Formula & Symmetry & System & Theory & Remark & Result & measured \\
\hline
GaAl3S6 & R3 & +0.8% biaxial strain in the (0001) plane & PET-OMat-S (machine-learned potential) & - & elastic strain energy 1.343 meV/atom; average in-plane stress (σxx + σyy)/2 (tensile > 0) 1.502 GPa & - \\
Au3Pd3Sn2 & No. 25 & (001) biaxial strain, ε = -0.8% & PET-OMat-S (machine-learned potential) & - & elastic strain energy 0.665 meV/atom; average in-plane stress (σxx + σyy)/2 (tensile > 0) -0.749 GPa & - \\
CdZn4Se5 & I-4m2 & -1.2% biaxial strain in the (001) plane & DFT-PBE & - & relative change in the (001) interplanar spacing 1.407 % & - \\
TiTa3NbC5 & R3m & - & SevenNet-l3i5 (machine-learned potential) & - & B0 293 GPa & - \\
CCrGeV2 & No. 63 & - & DFT-PBE & - & formation energy -0.3 eV atom⁻¹ & - \\
tungsten trioxide (WO3) & No. 63 & (010) biaxial strain, ε = +0.8% & vdW-DF-cx & - & elastic strain energy 1.857 meV/atom; average in-plane stress (σxx + σyy)/2 (tensile > 0) 2.623 GPa & - \\
Au2Pb & Fd-3m & -0.8% biaxial strain in the (001) plane & DFT-r2SCAN & - & min. optical phonon freq. at Γ (imag. as negative) -26.14 cm-1 & - \\
ZnSe & P4/nmm & +3% biaxial strain in the (001) plane & r2SCAN+D3(BJ) & - & min. optical phonon freq. at Γ (imag. as negative) 81.78 cm-1 & - \\
BiRbTe2 & No. 194 & - & DFT-PBEsol & - & modulus of rigidity (Hill average) 14.60 GPa; E_VRH 37.16 GPa; C11 44.54 GPa; C12 18.60 GPa; C13 18.46 GPa & - \\
CuAu-ordered GaAlAs2 & P-4m2 & -0.5% biaxial strain in the (001) plane & GW (G0W0 from LDA) & - & calculated min. direct gap 1.319 eV & - \\
Fe3NiPt & No. 99 & - & DFT-PBE & - & volume 13 A^3/atom & - \\
WC-type tungsten mononitride & - & lattice parameters set to WC values & DFT-PBEsol & - & mean density of states in a window of roughly ±0.2 eV centred on EF 0.495 states/eV per atom; mean Fermi velocity ⟨vF⟩ 7.118 10⁵ m/s; direction-averaged Drude plasma frequency 8.123 eV; bare in-plane plasma frequency ωp,ab 7.776 eV; c-axis Drude plasma frequency 8.775 eV; bulk resistivity × MFP, directional mean 5.497 10⁻¹⁶ Ω m² & - \\
GaMo4S4Se4 & No. 8 & - & PET-OMat-S (machine-learned potential) & - & volume 19 A^3/atom & - \\
SbSe4Ta & No. 187 & - & rev-vdW-DF2 & - & volume 25 A^3/atom & - \\
CK2SV & No. 187 & - & DFT-PBE & - & calculated E_gap 0.0 eV & - \\
ZrTi5 & P-6m2 & - & WC & - & mean density of states in a window of roughly ±0.2 eV centred on EF 1.011 states/eV per atom & - \\
1T-ZrSe2 & P-3m1 & - & GW (G0W0 from LDA) & - & calculated min. direct gap 1.530 eV & smallest direct gap 1.61 eV \\
AuBiF4 & No. 65 & - & PET-MAD-S 1.6+D3(BJ) (machine-learned potential) & - & volume 19 A^3/atom & - \\
VFe5Sn2Ge2 & Cm & - & MACE-MPA-0 (machine-learned potential) & - & volume 15 A^3/atom & - \\
In2GaN3 & Cm & - & DFT-r2SCAN & - & calculated E_gap 0.3 eV & - \\
MgO2Sn & No. 6 & - & PET-MAD-S 1.6+D3(BJ) (machine-learned potential) & - & volume 16 A^3/atom & - \\
ZrAsBr & - & sheet, +2.4% uniaxial strain in its plane, at right angles to a shortest lattice vector, other dimensions held & PBE0@PBE & - & calculated E_gap 3.0 eV & - \\
Cd5S3Se2 & No. 160 & - & MACE-MPA-0 (machine-learned potential) & - & volume 28 A^3/atom & - \\
Ta2Nb3CN4 & Cm & - & PET-MAD-S 1.6 (machine-learned potential) & without LO-TO splitting & ω_max(Γ) 666 cm-1 & - \\
Ta3NbC4 & Pmmm & - & revPBE & doubtful: it includes the strain energy of another functional's geometry & energy relative to the I4/mmm ordering -0.833 meV/atom & - \\
bcc rubidium & - & - & PW91 & - & volume 91 A^3/atom & volume 87.10 Å³/atom (5 K, diffraction) \\
Bi2Al4O9 & Pbam & +2% biaxial strain in the (001) plane & DFT-PBEsol & - & calculated min. direct gap 2.780 eV & - \\
In2LiPt & No. 225 & - & DFT-PBEsol & - & mean density of states in a window of roughly ±0.2 eV centred on EF 0.251 states/eV per atom; mean Fermi velocity ⟨vF⟩ 10.68 10⁵ m/s; modulus of rigidity (Hill average) 35.26 GPa; E_VRH 94.60 GPa; C11 119.1 GPa; C12 89.48 GPa & - \\
soda niter (sodium nitrate) & - & (0001) biaxial strain, ε = -1% & PET-MAD-S 1.6 (machine-learned potential) & - & min. optical phonon freq. at Γ (imag. as negative) 81.93 cm-1 & - \\
AlIn3N4 & No. 6 & [100] axis strained by +2%, remaining dimensions unchanged & DFT-r2SCAN & - & hole effective mass (harmonic mean over directions) 0.244 m₀; elastic strain energy 4.560 meV/atom; stress along the uniaxial loading direction (positive for tension) 5.397 GPa & - \\
Ga3PSb2 & No. 156 & lattice parameters set to In3PSb2 values & DFT-PBEsol & - & mean density of states in a window of roughly ±0.2 eV centred on EF 0.092 states/eV per atom & - \\
Se3TeW2 & No. 187 & ordered P3m1 structure with 15% unlike-atom pairs & vdW-DF-C09 & doubtful: it includes the strain energy of another functional's geometry & ΔE relative to the P3m1 ordered structure (6% unlike pairs) 1.313 meV/atom & - \\